CsCl-type LaAg (No. 221); vdW-DF3-opt2; average volume per atom 27.0 Å³ per atom [experiment: volume 26.58 Å³/atom (diffraction)]
antifluorite K2O; PBE0; theoretical band-gap energy 3.83 eV
InP; revPBE; average volume per atom 27.0 Å³ per atom [experiment: volume 25.41 Å³/atom (diffraction)]
Nb3Ir (No. 223); optB86b-vdW; net spin moment 0.00 μ_B/atom
CsGdCdSe3 (Cmcm); vdW-DF2; ΔEf -1.43 eV atom⁻¹
C40 VSi2; revPBE+D3; longitudinal wave velocity vl 9.36 km s⁻¹; transverse acoustic velocity 5.91 km s⁻¹; Debye characteristic temperature 846 K [experiment: longitudinal speed of sound 8.757 km/s (ultrasonic), transverse speed of sound 5.54 km/s (by ultrasonic measurement), Debye temperature 660 K (calorimetric, low-temperature specific heat)]
BaMn2P2 (I4/mmm); vdW-DF2; c33 82.5 GPa; c44 22.1 GPa; c66 32.7 GPa
ZrSiS (P4/nmm); revPBE; G_iso 83.8 GPa; isotropic modulus of elasticity E 204 GPa; Poisson coefficient ν in the isotropic approximation 0.216; c11 247 GPa; c12 67.4 GPa; c13 73.9 GPa
CsCl-type TiCo; LDA; unit-cell parameter a 2.901 Å [experiment: a = 2.995 Å (CsCl type)]
LiCrGe2O6 (No. 14); vdW-DF-cx; ΔEf -1.90 eV atom⁻¹
ceria (CeO2) (No. 225); r2SCAN+rVV10; G_iso 81.1 GPa; isotropic modulus of elasticity E 214 GPa; Poisson coefficient ν in the isotropic approximation 0.319; c11 370 GPa; c12 110 GPa; c13 110 GPa [experiment: shear modulus 82.7 GPa (cubic fluorite, ceramic, ultrasonic shear sound speed and XRD density), Young's modulus 249 GPa (fluorite, polycrystal, 298 K), Poisson's ratio 0.3 (fluorite), C11 403 GPa (Brillouin scattering), C12 105 GPa (fluorite, single crystal, 298 K)]
PbBi2S4 (Pnma); revTPSS; unit-cell parameter a 11.708 Å; lattice constant b 4.091 Å; lattice parameter c 14.554 Å [experiment: a = 11.802, b = 4.076, c = 14.569 Å (diffraction, on the paper's own axes)]
RbClO3 (No. 160); r2SCAN; highest zone-center phonon frequency with LO-TO splitting 1009 cm⁻¹
perovskite SmScO3; BLYP; compression modulus 153 GPa
AlB2-type ScB2 (No. 191); revPBE+D3; G_iso 216 GPa; isotropic modulus of elasticity E 479 GPa; Poisson coefficient ν in the isotropic approximation 0.109; c11 535 GPa; c12 44.5 GPa; c13 72.4 GPa [experiment: Young's modulus 480 GPa (experiment quoted from Levchenko et al.)]
ThSi (No. 62); PBE; unit-cell parameter a 7.985 Å; lattice constant b 4.124 Å; lattice parameter c 5.896 Å [experiment: a = 7.88, b = 4.15, c = 5.89 Å (diffraction, on the paper's own axes)]